Simulation summary

| compound | symmetry | system | measured | method | remark | formation energy [eV per atom] |
|---|---|---|---|---|---|---|
| GeBi2Se2Te2 | I-4m2, tetragonal | - | - | r2SCAN | - | -0.1 |
| Zn2SnGeO6 | R3, rhombohedral | - | - | SevenNet-0 (machine-learned potential) | - | -1.6 |
| cobalt monoaluminide (CoAl) | R-3m, rhombohedral | - | CoAl (Pm-3m): formation enthalpy = -26 kcal/mol (298 K) | PBEsol | - | -0.2 |
| LiMg14Hf | Amm2, orthorhombic | - | - | SevenNet-0 (machine-learned potential) | - | 0.1 |
| Co3Ag3Sn2 | R-3m | - | - | PBEsol | - | 0.2 |
| Si2CGe | R3m, rhombohedral | - | - | PET-OMat-S (machine-learned potential) | - | 0.3 |
| Ge2MnS4 | - | isolated sheet | - | LDA | - | -0.4 |
| ScGe2SbS5 | P3m1, trigonal | - | - | LDA | - | -0.8 |
| ZrSiC2 | P63mc | - | - | vdW-DF-cx | doubtful: it includes the strain energy of another functional's geometry | 0.0 |
| ScIn2AlO6 | P-6m2 | - | - | PBE | - | -2.3 |
| Al2TeS | R-3m, rhombohedral | - | - | r2SCAN | - | -0.3 |
| EuRe6Fe6 | Immm, orthorhombic | - | - | PBE+U | - | 0.2 |
| Pb2TiSnO6 | Pmm2, orthorhombic | - | - | r2SCAN | doubtful: it includes the strain energy of another functional's geometry | -2.1 |
| Hf3Si3N8 | R3 | - | - | LDA | doubtful: it includes the strain energy of another functional's geometry | -1.4 |
| PdPtI4 | Pc, monoclinic | - | - | PBEsol | - | -0.4 |
| CoGa3 | P4_2/mnm, tetragonal | - | formation enthalpy = -117.6 kJ/mol (powder, 298 K, direct synthesis calorimetry) | PBEsol | doubtful: it includes the strain energy of another functional's geometry | -0.3 |